* L12 Pd<sub>3</sub>Fe (space group Pm-3m): r²SCAN a-axis lattice constant 3.869 Å; vs experiment: a = 3.854 Å (AuCu3 type, 296 K, partially ordered, 12% Pd on Fe sites, X-ray powder diffraction)
* LiYF4 (space group I41/a): HSE06+D3 volume per atom 11.7 Å³ per atom; vs experiment: volume 11.93 Å³/atom (diffraction)
* ZrGeO<sub>4</sub> (space group I4<sub>1</sub>/a): MS2 formation enthalpy -2.69 eV atom⁻¹
* Pd2ZrSn (space group Fm-3m): r²SCAN a-axis lattice constant 6.601 Å; vs experiment: a = 6.561 Å (cubic MnCu2Al-type full Heusler, 300 K, powder XRD)
* Ti<sub>2</sub>Nd<sub>2</sub>O<sub>7</sub> (space group P2<sub>1</sub>): HSEsol (remark: of the electrons alone, at long wavelengths) optical refractive index 2.18, double refraction 0.0906
* B2 AlFe: AM05 shear modulus (isotropic average) 113 GPa, isotropic modulus of elasticity E 283 GPa, ν (polycrystalline) 0.253, elastic modulus C<sub>11</sub> 283 GPa, elastic modulus C<sub>12</sub> 145 GPa, elastic modulus C<sub>13</sub> 145 GPa; vs experiment: Young's modulus 259 GPa (B2)
* delta-NaAsSe<sub>2</sub>: revTPSS volume per atom 26.7 Å³ per atom; vs experiment: volume 26.13 Å³/atom (diffraction)
* Ir<sub>3</sub>La (space group R-3m): vdW-DF2 a-axis lattice constant 5.571 Å, cell length c 27.511 Å; vs experiment: a = 5.32, c = 26.34 Å (rhombohedral PuNi3 type, hexagonal setting, diffraction)